AgNbO(SeO3)2 (Cmcm): calculated and measured properties

Band gap. Calculations give 1.21 eV with vdW-DF-cx, 1.04 eV with LDA+U, 1.54 eV with PBE+D3(BJ), 3.12 eV with B3LYP, 1.51 eV with LDA, 1.74 eV with r²SCAN+D3(BJ), 1.75 eV with SCAN, 1.78 eV with r²SCAN+rVV10, 1.75 eV with r²SCAN, 2.78 eV with HSE06 and 3.09 eV with HSE06+D3. Experiment gives 3.12 eV (powder, 295 K, diffuse reflectance).

Volume. Calculations give 14.32 Å³/atom with MACE-MPA-0+D3(BJ) (machine-learned potential), 14.06 Å³/atom with PBE+D3(BJ), 13.72 Å³/atom with r²SCAN+rVV10, 13.76 Å³/atom with r²SCAN+D3(BJ), 12.91 Å³/atom with LDA+U, 13.69 Å³/atom with vdW-DF-cx and 13.72 Å³/atom with HSE06+D3. Measurements give 14.10 Å³/atom (293 K, diffraction).